r2SCAN+D3(BJ)-ATM gives Na$_2$PdO$_3$ [C2/m] a calculated E$_g$^dir of 1.664 eV.
Stillinger-Weber (force field) predicts that Cd$_2$HgS$_2$Te [I$\bar{4}$m2] has an elastic stiffness constant C$_{44}$ of 31.58 GPa, a Hill-averaged Poisson ratio of 0.299, a speed of sound (longitudinal, polycrystalline) of 3.789 km s⁻¹, a polycrystalline shear wave velocity of 2.029 km s⁻¹ and a Debye temperature Θ$_D$ from the average sound velocity of 223.0 K.
HSE06 hybrid DFT predicts that Zr2NbCo2 [Immm] (+2.4% biaxial strain in the (001) plane) has a near-Fermi-level density of states (DOS, window half-width ≈ 0.2 eV) of 0.592 states/eV per atom, a strain energy of 16.27 meV per atom and a mean in-plane stress σ$_∥$ (positive = tensile) of 6.484 GPa.
DFT (PBEsol) gives La2Y2Sn2O [I4/mmm] a near-Fermi-level density of states (DOS, window half-width ≈ 0.2 eV) of 1.048 states/eV per atom, a Voigt–Reuss–Hill shear modulus of 37.07 GPa, a modulus of elasticity (Hill average) of 95.29 GPa, an elastic stiffness constant C$_{11}$ of 135.3 GPa, an elastic stiffness constant C$_{12}$ of 57.65 GPa and an elastic stiffness constant C$_{13}$ of 41.14 GPa.
MS1 gives Hf$_2$CSi [Pmn2$_1$] an average volume per atom of 15.8 A^3/atom.
DFT-LDA gives MgIn$_2$Cl$_4$ [C2/m] a hole conductivity effective mass (directional harmonic mean) of 1.200 m₀.
DFT-LDA predicts that Ag$_4$TeSe [P4mm] has a heat of formation of 0.05 eV per atom.
r2SCAN+D3(BJ) gives beta-C$_2$H$_2$O$_4$ (under an applied pressure of 3 GPa) a calculated bandgap energy of 3.63 eV.
r2SCAN meta-GGA gives RbKP2F8 [C2] a ρ of 2.727 g/cm³, an average nearest-neighbor distance ⟨d$_{NN}$⟩ of 1.878 Å, a lattice constant a of 10.95 Å, a c lattice constant of 8.281 Å and an average P-site bond length (4 nearest neighbors) of 1.699 Å.
B3PW91 gives In$_3$Ga$_3$Sb$_2$P$_4$ [Cm] a calculated E$_g$^dir of 1.028 eV.
PET-OMAD-S (machine-learned potential) gives zinc-blende CdS [F$\bar{4}$3m] an average volume per atom of 24.7 A^3/atom. Experimentally, CdS (F-43m) has a volume of 24.81 Å³/atom (diffraction).
HSE06 hybrid DFT predicts that Ba2AuP [R-3m] has a calculated bandgap energy of 1.20 eV.
AM05 gives AgZn$_2$InO$_4$ [I$\bar{4}$2m] an average volume per atom of 13.8 A^3/atom.
SevenNet-l3i5 (machine-learned potential) predicts that Au$_6$Pd [P4/mmm] has a bulk modulus of 126 GPa.
r2SCAN+D3(BJ) gives HgSe [Pnma] (under biaxial strain of -2.25% in the (100) plane) an average volume per atom of 27.1 A^3/atom. Measurements on unstrained HgSe (F-43m) find a volume of 28.07 Å³/atom (diffraction).
PET-OMat-S (machine-learned potential) predicts that ZrNbNiSi$_3$ [Amm2] (remark: without LO-TO splitting) has a highest optical phonon frequency at Γ of 371 cm-1.